First-principles data

When cubic boron arsenide [F-43m, no. 216] (+3% biaxial strain parallel to (001), zero out-of-plane strain) is calculated with PBEsol, the reciprocal of the direction-averaged inverse hole effective mass is 0.215 mₑ, the elastic strain energy is 24.82 meV/atom and the average of the two in-plane principal stresses (tension taken as positive) is 9.197 GPa.

We ran rSCAN on TiSiC2 [P-4m2] (-2% biaxial strain in the (110) plane) and found that its reciprocal of the direction-averaged inverse hole effective mass is 1.216 mₑ, its elastic strain energy is 6.749 meV/atom and its average of the two in-plane principal stresses (tension taken as positive) is -4.632 GPa.

When sinoite (disilicon dinitride oxide) (pressurized to 12 GPa) is calculated with PBE+D3(BJ), the reciprocal of the direction-averaged inverse hole effective mass is 1.351 mₑ.

When antifluorite lithium selenide (pressurized to 6 GPa) is calculated with PBE+D3, the reciprocal of the direction-averaged inverse hole effective mass is 0.528 mₑ.

When wurtzite ZnO [P63mc] (+1.2% biaxial strain in the (0001) plane) is calculated with GLLB-SC, the reciprocal of the direction-averaged inverse hole effective mass is 0.796 mₑ. Measurements on unstrained ZnO (wurtzite, P63mc) find a hole mass of 0.59 m_e.

When rosiaite-type strontium metaantimonate is calculated with GLLB-SC (remark: doubtful), the reciprocal of the direction-averaged inverse hole effective mass is 5.103 mₑ.

When KLaS2 [R-3m] is calculated with PBEsol, the reciprocal of the direction-averaged inverse hole effective mass is 0.760 mₑ.

We ran PBEsol on cubic gallium phosphide (pressurized to 1 GPa) and found that its reciprocal of the direction-averaged inverse hole effective mass is 0.210 mₑ, its Voigt–Reuss–Hill shear modulus is 53.48 GPa, its modulus of elasticity (Hill average) is 133.8 GPa, its elastic constant C11 is 138.9 GPa and its elastic constant C12 is 64.61 GPa. As measured, GaP (F-43m) at ambient pressure has a hole mass of 0.67 m_e (300 K), a shear modulus of 55.3 GPa (isotropic average of measured elastic constants) and a C11 of 140.5 GPa (298 K). As measured, GaP (cubic, F-43m) at ambient pressure has a C12 of 62 GPa. As measured, GaP (zincblende, F-43m) at ambient pressure has a Young's modulus of 142.9 GPa (isotropic polycrystal average).

We ran PBE+SOC on HfSiC₂ [R3m, no. 160] (uniaxial strain ε = +2% along [0001]) and found that its reciprocal of the direction-averaged inverse hole effective mass is 1.052 mₑ.

We ran PBEsol on rock-salt barium selenide (pressurized to 6 GPa) and found that its reciprocal of the direction-averaged inverse hole effective mass is 0.417 mₑ, its Voigt–Reuss–Hill shear modulus is 26.50 GPa, its modulus of elasticity (Hill average) is 70.08 GPa, its elastic constant C11 is 158.1 GPa and its elastic constant C12 is 19.66 GPa.

When zinc-blende ZnSe [F-43m, no. 216] (biaxial ε∥ = -1.5%, (001) plane) is calculated with PBEsol, the reciprocal of the direction-averaged inverse hole effective mass is 0.217 mₑ, the elastic strain energy is 2.797 meV/atom and the average of the two in-plane principal stresses (tension taken as positive) is -1.241 GPa. In experiments on unstrained ZnSe (zincblende, F-43m), the hole mass is 0.6 m_e (300 K).

We ran PBE on wurtzite Si₀.₅Ge₀.₅ [P6₃mc, no. 186] and found that its reciprocal of the direction-averaged inverse hole effective mass is 0.171 mₑ.

We ran PBEsol on 2H-aluminum nitride (uniaxial [1-100] strain of +3%, laterally clamped) and found that its reciprocal of the direction-averaged inverse hole effective mass is 0.656 mₑ, its elastic strain energy is 10.70 meV/atom and its σ_uniaxial (tensile > 0) is 10.94 GPa.

We ran PBEsol+D3(BJ) on rhombohedral sodium azide (pressurized to 10 GPa) and found that its reciprocal of the direction-averaged inverse hole effective mass is 1.725 mₑ.

We ran PBEsol on B₂AsSb [R3m, no. 160] (uniaxial strain ε = +1.5% along [0001]) and found that its reciprocal of the direction-averaged inverse hole effective mass is 0.226 mₑ, its Voigt–Reuss–Hill shear modulus is 99.79 GPa, its modulus of elasticity (Hill average) is 231.2 GPa, its elastic constant C11 is 258.5 GPa and its elastic constant C12 is 48.33 GPa.

We ran PBE on Rb2Te [Fm-3m] (on the lattice of Rb2Se) (remark: doubtful) and found that its reciprocal of the direction-averaged inverse hole effective mass is 1.869 mₑ.

When zinc-blende cadmium telluride [F-43m, no. 216] (biaxial ε∥ = -1.2%, (001) plane) is calculated with PBE, the reciprocal of the direction-averaged inverse hole effective mass is 0.132 mₑ, the elastic strain energy is 1.235 meV/atom and the average of the two in-plane principal stresses (tension taken as positive) is -0.456 GPa. In experiments on unstrained CdTe (zincblende, F-43m), the hole mass is 0.66 m_e.

When boron nitride [F-43m, no. 216] (+2% biaxial strain parallel to (111), zero out-of-plane strain) is calculated with RPBE, the reciprocal of the direction-averaged inverse hole effective mass is 0.526 mₑ.

When perovskite potassium magnesium fluoride (pressurized to 3 GPa) is calculated with PBEsol+D3(BJ) (remark: doubtful), the reciprocal of the direction-averaged inverse hole effective mass is 2.312 mₑ.

When Cd₃PbF₈ [Pm-3m, no. 221] is calculated with PBE, the reciprocal of the direction-averaged inverse hole effective mass is 2.376 mₑ, the Voigt–Reuss–Hill shear modulus is 21.72 GPa, the modulus of elasticity (Hill average) is 60.08 GPa, the max. Γ phonon freq. (computed cell) is 366.8 cm^-1, the excess enthalpy over a mechanical mixture of Fm-3m PbF₂ and Fm-3m CdF₂ is 13.13 meV/atom and the isotropic Poisson ratio (VRH) is 0.383.

When potassium tetrabromoplatinate(II) [P4/mmm, no. 123] (biaxial ε∥ = -2%, (001) plane) is calculated with PBEsol, the reciprocal of the direction-averaged inverse hole effective mass is 3.108 mₑ, the elastic strain energy is 2.715 meV/atom and the average of the two in-plane principal stresses (tension taken as positive) is -0.655 GPa.

When rutile tin dioxide [P4₂/mnm, no. 136] (biaxial ε∥ = -1.6%, (001) plane) is calculated with PBEsol, the reciprocal of the direction-averaged inverse hole effective mass is 1.381 mₑ, the Voigt–Reuss–Hill shear modulus is 87.28 GPa, the modulus of elasticity (Hill average) is 230.2 GPa, the elastic constant C11 is 248.6 GPa and the elastic constant C12 is 192.4 GPa. In experiments on unstrained SnO2 (P42/mnm), the shear modulus is 98 GPa (polycrystal, ultrasonic), the Young's modulus is 263 GPa (298 K), the C11 is 261.7 GPa (single crystal) and the C12 is 177.2 GPa (single crystal).

We ran WC on B1 sodium hydride and found that its reciprocal of the direction-averaged inverse hole effective mass is 1.412 mₑ.

When ZnSiN2 [P3m1] (-2% biaxial strain in the (0001) plane) is calculated with PBE+D3(BJ), the reciprocal of the direction-averaged inverse hole effective mass is 0.733 mₑ, the elastic strain energy is 10.41 meV/atom and the average of the two in-plane principal stresses (tension taken as positive) is -8.180 GPa.

When half-Heusler titanium nickel tin [F-43m, no. 216] (pressurized to 5 GPa) is calculated with WC, the reciprocal of the direction-averaged inverse hole effective mass is 0.964 mₑ.

We ran PBEsol on alpha-quartz SiO2 [P3121] (remark: doubtful) and found that its reciprocal of the direction-averaged inverse hole effective mass is 3.294 mₑ.

When NaCl-type potassium bromide is calculated with r2SCAN+D3(BJ), the reciprocal of the direction-averaged inverse hole effective mass is 1.367 mₑ.

We ran revTPSS on ordered NbFeSb₀.₂₅As₀.₇₅ [P-43m, no. 215] and found that its reciprocal of the direction-averaged inverse hole effective mass is 0.943 mₑ and its excess enthalpy over a mechanical mixture of F-43m NbFeSb and F-43m NbFeAs is 26.13 meV/atom.

When ordered Na₁.₅Li₀.₅Te [Pn-3m, no. 224] is calculated with PBEsol, the reciprocal of the direction-averaged inverse hole effective mass is 0.591 mₑ, the Voigt–Reuss–Hill shear modulus is 10.37 GPa, the modulus of elasticity (Hill average) is 26.82 GPa, the max. Γ phonon freq. (computed cell) is 247.2 cm^-1, the excess enthalpy over a mechanical mixture of Fm-3m Li₂Te and Fm-3m Na₂Te is 37.17 meV/atom and the isotropic Poisson ratio (VRH) is 0.293.

When CaMg₂Sb₂ [P-3m1, no. 164] is calculated with PBEsol, the reciprocal of the direction-averaged inverse hole effective mass is 0.207 mₑ, the Voigt–Reuss–Hill shear modulus is 27.45 GPa, the modulus of elasticity (Hill average) is 67.82 GPa, the elastic constant C11 is 82.72 GPa and the elastic constant C12 is 29.68 GPa.

We ran r2SCAN+rVV10 on zinc-blende gallium arsenide (pressurized to 6 GPa) and found that its reciprocal of the direction-averaged inverse hole effective mass is 0.153 mₑ. When GaAs (zincblende, F-43m) at ambient pressure is measured, the hole mass is 0.47 m_e (300 K).

When LiI [Fm-3m] (+1.5% biaxial strain in the (001) plane) is calculated with mBJ, the reciprocal of the direction-averaged inverse hole effective mass is 0.798 mₑ.